Computed values

| compound | symmetry | method | result | lab value |
|---|---|---|---|---|
| CdZn3Se4 | P-4m2 | DFT (PBEsol) | bulk modulus K 62 GPa | - |
| In5Ga2ScN8 | P3m1 | AK13 | hole effective mass mh* harmonically averaged over directions 0.560 m0 | - |
| Pd12AuGe3 | P4/mmm | r2SCAN meta-GGA | V/N 15 Å³ per atom | - |
| CuC₄N₆ | P4₂/mnm | DD-RSH-CAM | maximum atom-resolved spin moment 0.867 μ_B | CuC4N6 (Pnnm): ordered moment = 1.05 μB (powder, for Cu) |